Within PET-OMAD-S (machine-learned potential), CdHgZn3S5 (R3m, #160) is found to have a bulk modulus of 67 GPa.

Within DFT (LDA), a neutral missing Ta atom (v_Ta) in perovskite KTaO3 (40-site supercell, all Δμ = 0 relative to the elemental phases) (remark: doubtful: it includes the strain energy of another functional's geometry) is found to have a formation energy of 19.11 eV.

Within DFT-PBE, a (11-20)-oriented CuPt-ordered GaAs0.5Sb0.5 surface (R3m, #160) (t_film = 8.5 Å) is found to have an ionization energy of 4.74 eV.

In2SiGeO7 (Imma, #74) was studied in r²SCAN0 (remark: doubtful: it includes the strain energy of another functional's geometry), where its energy of mixing from In2Ge2O7 and In2Si2O7 in the Fd-3m structure equals -1.674 meV/atom.

Within rev-vdW-DF2, Ti2S3Te (P3m1) (remark: doubtful: it includes the strain energy of another functional's geometry) is found to have a formation energy of -1.14 eV/atom.

CrB-type NbB (Cmcm, #63) was studied in DFT-PBEsol, where its density of states within about 0.2 eV of the Fermi level equals 0.242 states/eV per atom.

Li2BiSbO6 (R3, #146) was studied in rSCAN, where its computed band gap equals 2.17 eV.

Within PET-OMat-S (machine-learned potential), Al2In2AsSb3 (Cmm2, #35) is found to have a volume of 31.4 Å³/atom.

a (11-20)-oriented AgSbTe2 surface (R-3m, #166) (t_film = 4.3 Å) was studied in DFT-PBEsol, where its surface energy equals 0.31 J/m2.

GeSi5 (Imm2, #44) was studied in DFT (LDA) (remark: doubtful: it includes the strain energy of another functional's geometry), where its formation energy equals 0.01 eV/atom.

a (11-20)-oriented Pb2SnS2Se surface (P3m1, #156) (t_film = 6.4 Å) was studied in DFT-PBE, where its electron affinity equals 3.84 eV.

antifluorite Ca2Si was studied in DFT-PBE, where its bulk modulus equals 37 GPa.

Within DFT-PBE, Ba3SrMn4O12 (P-3m1) (remark: not the ground state) is found to have a mean electron effective mass of 0.68 m_e.

Within DFT-PBEsol, InGa4PSb4 (Cm, #8) is found to have a formation energy of -0.12 eV/atom.

Within HSE06@PBE, Sn substituting for Ta in Ta2O5 (C2/m) (12.5% Sn) (remark: doubtful) is found to have a computed widest gap near the Fermi level of 2.968 eV. Experiment gives Ta2O5 (phase not stated) a band gap of 4.0 eV (n-type).

Within PET-OMat-S (machine-learned potential), Nb substituting for W in WMoS2Se2 (P-6m2) (1 in 4) (remark: doubtful: it includes the strain energy of another functional's geometry) is found to have a substitution energy of -1.00 eV.

Within PW91, In2GaSb3 (Imm2, #44) is found to have a formation energy of -0.14 eV/atom.

Within DFT-PBEsol, a neutral Sb-on-P antisite in In3PSb2 (P3m1) (24-atom cell) is found to have a density of states within about 0.4 eV of the Fermi level of 0.062 states/eV per atom.

rhombohedral Bi2Se3 (R-3m, #166) was studied in PBE+D3(BJ), where its volume equals 28.1 Å³/atom. Experiment gives it a volume of 28.38 Å³/atom (diffraction).

a (11-20)-oriented PbSnSeTe surface (R3m, #160) (t_film = 8.7 Å) was studied in HSE06@PBE, where its computed band gap equals 1.17 eV.

a (110)-oriented Ta2NbC3 surface (I4/mmm, #139) (t_film = 6.7 Å) was studied in DFT-PBE, where its mean distance to the nearest neighbour equals 2.158 Å, its distance between the film's outermost nuclei equals 4.688 Å and its shortest distance between two atoms equals 2.086 Å.

CoAuCuIn (F-43m, #216) was studied in DFT (LDA) (remark: doubtful), where its spin polarisation near the Fermi level equals -9.37 % and its largest spin moment on one atom equals 0.143 μB.

Within HSE06@PBE, a (11-20)-oriented CaFCl surface (P6_3/mmc, #194) (t_film = 7.8 Å) is found to have an ionization energy of 8.29 eV.

Within DFT-PBE, Ni6MnSe8 (Fm-3m, #225) is found to have a lattice constant a of 9.998 Å.

A neutral missing Al atom (v_Al) in InAlS3 (P6_3/mmc, #194) (30-site supercell, all Δμ = 0 relative to the elemental phases) was studied in DFT-PBE (remark: doubtful: it includes the strain energy of another functional's geometry), where its formation energy equals 4.16 eV.

A Sb-on-Ge substitution (Sb_Ge) (site 4 of 9) in ordered Ge0.9Si0.1 (R3m, #160) (1 of 36 replaced) was studied in PBE+D3 (remark: doubtful: it includes the strain energy of another functional's geometry), where its substitution energy equals 0.59 eV.

HfScGaAl (Imma, #74) was studied in PW91 (remark: doubtful: it includes the strain energy of another functional's geometry), where its energy of mixing from Sc2GaAl and Hf2GaAl in the Cmmm structure equals 32.77 meV/atom.

A film, in (111) orientation, of Ag (ca. 10 Å thick, outermost silver exchanged for tin) was studied in DFT-r2SCAN, where its work function equals 3.93 eV.

MoGaAs (I4mm, #107) was studied in MACE-MPA-0 (machine-learned potential), where its formation energy equals -0.15 eV/atom.

The (11-20) surface of HfSiC2 (R3m) (9.9 Å film) was studied in WC, where its ionization energy equals 3.50 eV.

Within DFT-PBE, the (110) surface of Sc4GaN5 (C2/m) (11.9 Å film) is found to have a computed smallest direct gap of 0.917 eV.

A neutral C vacancy in YLuB4C4 (P4/m) (40-atom cell, from the pure elements) was studied in r²SCAN+rVV10 (remark: doubtful: it includes the strain energy of another functional's geometry), where its formation energy equals 3.58 eV.